Q: What does r2SCAN+rVV10 give for the (100) surface plane of potassium silver hafnium telluride (KAgHfTe3) (P21/m, No. 11)?
A: The surface energy is 0.4 J/m².

Task: estimate the DFT-r2SCAN result for cobalt aluminum silicide (Co4Al5Si) (P3m1, No. 156).
Answer: density 5.09 g/cm³, energy above competing phases 96 meV/atom, cohesive energy 4.54 eV/atom and states at Fermi level 0.67 per eV per atom

Q: What does r2SCAN, against HSE06's band edges give for a substitutional Co impurity at the Ag site in Ag2 Cd1 S4 Si1 (I-42m, No. 121)?
A: The defect's donor level, below the conduction-band bottom is 0.77 eV, the defect's deepest level, from the nearer band edge is 0.77 eV, the peak of the defect's emission is 1.09 eV and the defect's classical barrier to capture is 1.25 eV.

Task: estimate the r2SCAN+rVV10 result for the (31-2) surface plane of BiS2 (bismuth disulfide) (C2/m, No. 12).
Answer: surface energy 0.5 J/m²

As measured, Hf0.5Zr0.5O2 (orthorhombic Pca2_1 (ferroelectric), Pca21) has a static permittivity of 32 (film, 10 nm, 300 K, capacitance-electric field measurement).
Q: What does DFT-r2SCAN give for HfZrO4 (hafnium zirconate) (Cmmm, No. 65)?
A: The static dielectric constant is 30.

Task: estimate the DFT-r2SCAN result for intermetallic Ti3W2Re3 (Immm, No. 71).
Answer: bulk modulus 254 GPa

Q: What does DFT-r2SCAN give for terbium rhodium silicide (TbRh2Si2) (I4/mmm, No. 139)?
A: The shear modulus is 97 GPa and the Young's modulus is 244 GPa.

Q: What does DFT-r2SCAN give for intermetallic Y5Pd2 (C2/c, No. 15) (remark: the magnetic order is undecided)?
A: The largest atomic moment is 0.03 μB, the magnetisation is 0.02 T, the size of the spin polarisation at Fermi level is 12 % and the lead of parallel spins over the best other order is 2 meV per magnetic atom.

Task: estimate the DFT-r2SCAN result for interstitial H in intermetallic LaPdSn (P-62m, No. 189).
Answer: binding energy of one added H atom 0.34 eV, volume that one added H atom takes up 3.6 Å³ and change of the cell's net moment with one H atom added 0.78 μB

Task: estimate the DFT-r2SCAN result for intermetallic Zr5NiSn3 (P63/mcm, No. 193).
Answer: bulk modulus 117 GPa

Task: estimate the DFT-HSE06 result for zinc metagermanate ilmenite.
Answer: computed band gap 4.5 eV

Task: estimate the DFT-r2SCAN result for strontium gallium arsenide (Sr3Ga2As4) (C2/c, No. 15) (temperature: 300).
Answer: lattice thermal conductivity along c at 300 K by the Boltzmann equation in r2SCAN 1.36 W/(m K)